Q: What does rev-vdW-DF2 give for epsilon-MoO3 (+1% uniaxial strain along [010])?
A: The mean atomic volume is 12.8 Å³ per atom.
Measurements on unstrained MoO3 (Pnma) find a volume of 12.69 Å³/atom (diffraction).

Task: estimate the DFT-PBEsol result for SrMnO3 in Pm-3m (at 4.5 GPa).
Answer: mean atomic volume 10.6 Å³ per atom
As measured, SrMnO3 (P63/mmc) at ambient pressure has a volume of 11.64 Å³/atom (diffraction).

Q: What does MACE-MPA-0 (machine-learned potential) give for orthorhombic TaScCa2O6 in #25?
A: The mean atomic volume is 13.6 Å³ per atom.

Q: What does DFT-r2SCAN give for cassiterite (SnO2) (+1.5% biaxial strain in the (110) plane)?
A: The mean atomic volume is 12.4 Å³ per atom.
When unstrained SnO2 (P42/mnm) is measured, the volume is 11.92 Å³/atom (diffraction).